orthorhombic copper metagermanate (space group Pmma, No. 51), -1.5% uniaxial strain along [010] | CHGNet 0.3.0+D3(BJ) (machine-learned potential) (remark: not the ground state; without LO-TO splitting) | highest zone-center phonon: 702 cm⁻¹; vs expt.: unstrained CuGeO3 (orthorhombic, Pmma): highest zone-centre phonon = 880 cm⁻¹ (powder, 300 K, FT-Raman spectroscopy)
Ba2CdSeO6 (space group Fm-3m, No. 225) | GGA-PBEsol (remark: without LO-TO splitting) | highest zone-center phonon: 675 cm⁻¹
LuVO4 (lutetium vanadate) (space group P2/c, No. 13) | GGA-PBEsol (remark: without LO-TO splitting) | highest zone-center phonon: 835 cm⁻¹; vs expt.: LuVO4 (I41/amd): highest zone-centre phonon = 901 cm⁻¹ (Raman)
ordered In0.4Al0.6As0.4Sb0.6 (space group R3m, No. 160), -3% biaxial strain in the (0001) plane | GGA-PBEsol (remark: without LO-TO splitting) | highest zone-center phonon: 364 cm⁻¹
MnIr2Al (space group Fm-3m), on the lattice of MnCo2Al | r²SCAN (remark: without LO-TO splitting) | highest zone-center phonon: 439 cm⁻¹
ZnAl2SiP4 (space group I-42m, No. 121) | B3LYP+SOC (remark: without LO-TO splitting) | highest zone-center phonon: 466 cm⁻¹
Ca4N2ClI (space group R-3m) | r²SCAN (remark: without LO-TO splitting) | highest zone-center phonon: 492 cm⁻¹
Mg-Sc-Ir-Pb compound MgScIrPb (space group F-43m, No. 216) | GGA-PBEsol (remark: without LO-TO splitting) | highest zone-center phonon: 282 cm⁻¹
Mg2HgZnS4 (space group P3m1), at 2 GPa | GGA-PBEsol (remark: without LO-TO splitting) | highest zone-center phonon: 393 cm⁻¹
Ti-Pd compound TiPd2 (space group I4/mmm, No. 139) | SOGGA11 (remark: without LO-TO splitting) | highest zone-center phonon: 195 cm⁻¹
Ca2CuO3 (space group Immm), +1.5% uniaxial strain along [001] | HSE (remark: without LO-TO splitting) | highest zone-center phonon: 670 cm⁻¹; vs expt.: unstrained Ca2CuO3 (Immm): highest zone-centre phonon = 670 cm⁻¹ (powder, FTIR transmission)
MoN (molybdenum mononitride) (space group P63/mmc, No. 194) | r²SCAN (remark: without LO-TO splitting) | highest zone-center phonon: 601 cm⁻¹
ordered Ga0.6Al0.4P0.4Sb0.6 (space group R3m, No. 160), +1% biaxial strain in the (0001) plane, other dimensions held | GGA-PBEsol (remark: without LO-TO splitting) | highest zone-center phonon: 368 cm⁻¹
GaAl2P2Sb (space group Imm2) | PET-OMAD-S (machine-learned potential) (remark: without LO-TO splitting) | highest zone-center phonon: 411 cm⁻¹
ScAlN2 (space group P-4m2), at 4.5 GPa | GGA-PBEsol (remark: without LO-TO splitting) | highest zone-center phonon: 673 cm⁻¹
ordered SnS1.75Se0.25 (space group R3m, No. 160) | r²SCAN (remark: without LO-TO splitting) | highest zone-center phonon: 319 cm⁻¹
ScBrI2 (space group C2/m), at 6 GPa | r²SCAN+D3(BJ) (remark: without LO-TO splitting) | highest zone-center phonon: 295 cm⁻¹
ordered Mg1.5Zn0.5GeO4 (space group R-3m, No. 166) | r²SCAN (remark: without LO-TO splitting) | highest zone-center phonon: 768 cm⁻¹
tantalum vanadium iridium oxide TaVIr2O8 (space group Immm, No. 71), +0.5% biaxial strain in the (001) plane | PET-OMat-S (machine-learned potential) (remark: without LO-TO splitting) | highest zone-center phonon: 789 cm⁻¹
ordered Hf1.5Zr0.5InC (space group P3m1, No. 156) | MACE-MPA-0 (machine-learned potential) (remark: without LO-TO splitting) | highest zone-center phonon: 488 cm⁻¹
ordered Hg0.8Cd0.2Se0.4Te0.6 (space group Imm2, No. 44), -1% biaxial strain in the (010) plane | Stillinger-Weber (force field) (remark: without LO-TO splitting) | highest zone-center phonon: 231 cm⁻¹
Ca3GeO (space group Imma, No. 74) | vdW-DF-cx (remark: without LO-TO splitting) | highest zone-center phonon: 390 cm⁻¹
Ta-Fe-Co compound Ta4FeCo (space group I422, No. 97), +3% shear strain between [110] and [001] | SevenNet-0 (machine-learned potential) (remark: without LO-TO splitting) | highest zone-center phonon: 239 cm⁻¹
ordered Sc0.75Ga0.25N (space group Cmmm, No. 65) | GGA-PBEsol (remark: without LO-TO splitting) | highest zone-center phonon: 663 cm⁻¹
Mo-Pt-Ni compound Mo2PtNi (space group P4/mmm, No. 123) | GGA-PBEsol (remark: without LO-TO splitting) | highest zone-center phonon: 218 cm⁻¹
WNbCSi (space group Pmm2, No. 25) | GGA-PBEsol (remark: without LO-TO splitting) | highest zone-center phonon: 658 cm⁻¹
Pt-Ag compound Pt4Ag (space group I4/m, No. 87), on the lattice of Pt4Cu | GGA-PBEsol (remark: without LO-TO splitting) | highest zone-center phonon: 223 cm⁻¹
TaAu4 (space group I4/m) | r²SCAN (remark: without LO-TO splitting) | highest zone-center phonon: 144 cm⁻¹
Ag2ZnGeS2Te2 (space group Fmm2, No. 42), on the lattice of Ag2ZnSnS2Te2 | r²SCAN (remark: without LO-TO splitting) | highest zone-center phonon: 293 cm⁻¹
Ba-Sr-Mg compound Ba2SrMg (space group F-43m, No. 216) | HSE (remark: without LO-TO splitting) | highest zone-center phonon: 105 cm⁻¹
magnesium mercury zinc sulfide MgHg2Zn3S6 (space group P3m1, No. 156), at 1.5 GPa | HSE (remark: without LO-TO splitting) | highest zone-center phonon: 397 cm⁻¹
Mo-Ir-Ni compound Mo2IrNi (space group Pmm2, No. 25) | HSE (remark: without LO-TO splitting) | highest zone-center phonon: 233 cm⁻¹